crystal & space group & case & method & remark & result & expt. \\
\hline
Sn3Ge2Si & P3m1 & As substituting for Sn (next to 3 Ge and 1 Sn), 1 in 12 & PBE & - & unit-cell edge length a 4.351 angstrom; lattice constant c 10.60 angstrom; avg. dopant–NN distance (4 neighbors) 2.647 angstrom; relative variation of the volume per atom -0.672 % & - \\
InGaAlAs₃ & Imm2, #44 & - & PBE & - & unit-cell edge length a 4.158 angstrom; cell parameter along the b axis 4.164 angstrom; lattice constant c 17.68 angstrom & - \\
Cu₃AsS₄ & Pmn2₁, #31 & Co replacing Cu (site 1 of 2), substituted fraction x = 1/12 & PBE & - & unit-cell edge length a 7.492 angstrom; cell parameter along the b axis 6.465 angstrom; lattice constant c 6.192 angstrom; avg. dopant–NN distance (4 neighbors) 2.204 angstrom; relative variation of the volume per atom 0.221 % & - \\
alpha-SrSi₂ & - & - & r²SCAN & - & unit-cell edge length a 6.541 angstrom & a = 6.54 Å (SrSi2 type) \\
LiRuIn₂ & Fm3̄m, #225 & Ag replacing In, substituted fraction x = 1/16 & PBE & - & unit-cell edge length a 6.511 angstrom; avg. dopant–NN distance (8 neighbors) 2.803 angstrom; relative variation of the volume per atom -0.599 % & - \\
cubic Sc₂O₃ & - & - & PBEsol & - & unit-cell edge length a 9.788 angstrom & a = 9.81 Å (body-centred cubic) \\
WMoS₃Te & P3m1, #156 & Bi replacing S (site 6 of 6), doped with 16.7% bismuth & PBE+D3(BJ) & - & unit-cell edge length a 3.249 angstrom; lattice constant c 25.98 angstrom; avg. dopant–NN distance (3 neighbors) 2.939 angstrom; relative variation of the volume per atom 4.560 % & - \\
TaNbC & C2/m & under +1.5% of biaxial strain in the (11-20) plane & PBE & - & unit-cell edge length a 5.505 angstrom; cell parameter along the b axis 3.104 angstrom; lattice constant c 10.09 angstrom & - \\
Ba₂TiNbO₆ & P4/mmm, #123 & - & PBE & - & unit-cell edge length a 4.085 angstrom; lattice constant c 8.167 angstrom & - \\
BaZn2P2 & I4/mmm & Ga substituting for Zn, 25% Ga & r²SCAN & - & unit-cell edge length a 4.089 angstrom; lattice constant c 12.93 angstrom; avg. dopant–NN distance (4 neighbors) 2.456 angstrom; relative variation of the volume per atom 1.647 % & - \\
BiSeI & Pnma, #62 & - & r²SCAN & - & unit-cell edge length a 8.957 angstrom; cell parameter along the b axis 4.258 angstrom; lattice constant c 11.04 angstrom; density 6.545 g/cm^3; ⟨d_NN⟩ 2.889 angstrom; minimum distance between any two atoms 2.718 angstrom & a = 8.697, b = 4.221, c = 10.574 Å (293 K, diffraction, on the paper's own axes), density 7.16 g/cm³ (298 K, X-ray) \\
ullmannite (NiSbS) & - & Fe replacing Ni, substituted fraction x = 1/8 & PBE & doubtful & unit-cell edge length a 5.939 angstrom; avg. dopant–NN distance (6 neighbors) 2.424 angstrom; relative variation of the volume per atom -0.890 % & - \\
InCl & - & free-standing 2D crystal & PBE & - & unit-cell edge length a 4.434 angstrom; ⟨d_NN⟩ 2.852 angstrom; thickness t measured between outermost atomic centres 3.400 angstrom; mean interatomic distance between chlorine and its 5 nearest neighbouring atoms 3.117 angstrom & - \\
YScTa2O8 & P2 & - & PBEsol & - & unit-cell edge length a 4.958 angstrom; cell parameter along the b axis 5.642 angstrom; lattice constant c 5.173 angstrom; density 7.171 g/cm^3; ⟨d_NN⟩ 1.964 angstrom; lattice parameter β (conventional cell) 93.48 degrees & - \\
SiGe & C2/c & - & PBE & - & unit-cell edge length a 7.946 angstrom; cell parameter along the b axis 7.933 angstrom; lattice constant c 6.860 angstrom & - \\
InF₃ & R3̄c, #167 & Zn replacing In, substituted fraction x = 1/8 & r²SCAN & - & unit-cell edge length a 5.184 angstrom; lattice constant c 14.59 angstrom; avg. dopant–NN distance (6 neighbors) 1.962 angstrom; relative variation of the volume per atom -3.179 % & - \\